Formula; Space group; Case; Theory; Remark; Result; measured
W3Mo; P2/m; +3% shear, axes [001] and [010]; DFT (PBE); -; calculated band gap 0.00 eV; -
NiCu2Al3; Fmm2; -; SevenNet-l3i5 (machine-learned potential); doubtful: it relaxed to a cell whose proportions differ from the given one's by over 8%; mean atomic volume 13.8 Å3/atom; -
L12 Pt3Al; -; -; CHGNet 0.3.0 (machine-learned potential); -; "speed of sound (longitudinal, polycrystalline) 3.766 km s⁻¹; transverse acoustic velocity v_T in polycrystalline form 1.309 km s⁻¹; Debye characteristic temperature from elastic data 179.2 K"; -
Rb2KNi3F9; P4/mmm; -; DFT (r2SCAN); -; total magnetic moment per atom 0.13 μB/atom; -
InGa3O6; Cm; uniaxially strained by +0.8% along [001]; DFT (PBE); -; mean atomic volume 12.0 Å3/atom; -
In3GaSe2S2; P3m1; -1.5% biaxial strain in the (0001) plane; PBE+D3(BJ); -; "directionally averaged hole effective mass (harmonic mean) 0.334 mₑ; E_strained − E_unstrained 3.592 meV/atom; ⟨σ_∥⟩ (tension positive) -1.365 GPa"; -
Pb; Im-3m; -; DFT (PBEsol); -; mean atomic volume 30.0 Å3/atom; Pb (Fm-3m): volume 30.32 Å³/atom (diffraction)
β-tridymite SiO2; P63/mmc; -3% biaxial strain in the (11-20) plane, other dimensions held; DFT (PBE); -; "⟨d_NN⟩ 1.591 Å; minimum distance from Si to its nearest neighbors 1.588 Å; distance from Si to its farthest first-shell neighbor 1.595 Å"; -
Hg6S5Se; P-4m2; -; Stillinger-Weber (force field); -; "elastic stiffness coefficient c44 28.03 GPa; Poisson's ratio ν_H in the Hill approximation 0.342; speed of sound (longitudinal, polycrystalline) 3.511 km s⁻¹; transverse acoustic velocity v_T in polycrystalline form 1.723 km s⁻¹; Debye characteristic temperature from elastic data 195.4 K"; -
Mn2S2Se; -; freestanding sheet; DFT (PBE); doubtful: the average over energy may be far from the value at the Fermi level itself, and can even change the other way; electron spin polarization in an energy window around E_F 93.89 %; -
Nb3AlCN3; Pmm2; -; DFT (r2SCAN); -; enthalpy of formation -0.99 eV per atom; -
ZrSi2-type HfSi2; -; -; DFT (PBEsol); -; enthalpy of formation -0.67 eV per atom; -
NbWS2Se2; P3m1; (0001)-plane biaxial strain: -1.6%; PBE+D3(BJ); -; "DOS within ~0.2 eV of E_F 0.455 states/eV per atom; E_strained − E_unstrained 7.863 meV/atom; ⟨σ_∥⟩ (tension positive) -4.038 GPa"; -
CuGaCd; Pmmm; -2.25% (001) biaxial strain, out-of-plane dimension fixed; WC; -; "DOS within ~0.2 eV of E_F 0.293 states/eV per atom; Fermi velocity averaged over the Fermi surface 10.89 10⁵ m/s"; -
Al8P5As2Sb; R3m; -; PET-OMat-S (machine-learned potential); -; "elastic stiffness coefficient c44 36.50 GPa; Poisson's ratio ν_H in the Hill approximation 0.262; Vickers hardness (empirical model) 6.103 GPa; speed of sound (longitudinal, polycrystalline) 6.510 km s⁻¹; transverse acoustic velocity v_T in polycrystalline form 3.695 km s⁻¹; Debye characteristic temperature from elastic data 433.1 K"; -
MoVS4; P-6m2; -; DFT (r2SCAN); -; "DOS within ~0.2 eV of E_F 0.137 states/eV per atom; electron spin polarization in an energy window around E_F -53.44 %; highest spin moment of any atom 0.851 μ_B"; -
Cd3Hg4S4Se3; R3m; -; DFT (PBEsol); -; mean atomic volume 26.7 Å3/atom; -
Mo9PtNiCu; P4mm; -; DFT (PBEsol); -; "lattice parameter along the a axis 3.875 Å; lattice constant c 11.59 Å; calculated density 11.27 g/cm^3; ⟨d_NN⟩ 2.711 Å; minimum distance from Cu to its nearest neighbors 2.718 Å; distance from Cu to its farthest first-shell neighbor 2.740 Å"; -
LiSrTiH6; F-43m; uniaxially strained by -2% along [111]; AM05; -; total magnetic moment per atom 0.11 μB/atom; -
Ge2InSbTe5; P3m1; uniaxially strained by +3% along [1-100]; rev-vdW-DF2; doubtful; DOS within ~0.2 eV of E_F 0.244 states/eV per atom; -
TaSbO5; Amm2; -; hybrid DFT (HSE06); -; calculated band gap 2.82 eV; -
AlBNAs; R3m; -; DFT (PBEsol); -; calculated minimum direct energy gap 0.555 eV; -
trigonal Se; P3121; -; r²SCAN+D3(BJ); -; "calculated density 4.856 g/cm^3; ⟨d_NN⟩ 2.384 Å; lattice parameter along the a axis 4.316 Å; lattice constant c 5.022 Å; minimum nearest-neighbour distance for Se 2.384 Å"; density 4.82 g/cm³ (hexagonal-rhombohedral (grey, metallic)), a = 4.36, c = 4.96 Å (γ)
PbCd2S3; Cmmm; -; WC; without LO-TO splitting; highest Γ-point phonon frequency 303 cm⁻¹; -